DFT results

Ga$_2$Al$_3$P$_3$As$_2$ (R3m, No. 160) by MACE-MPA-0 (machine-learned potential) → volume 21.8 Å³/atom
cubic Laves phase NaAu$_2$, (001) plane strained biaxially by -1% by PBE → volume 20.7 Å³/atom; vs expt.: unstrained NaAu2 (Fd-3m): volume = 20.16 Å³/atom (diffraction)
Ta$_3$VN$_4$O$_4$ (Cm, No. 8) by r2SCAN → volume 13.0 Å³/atom
InAlO$_3$ (R32, No. 155) by LDA → volume 10.4 Å³/atom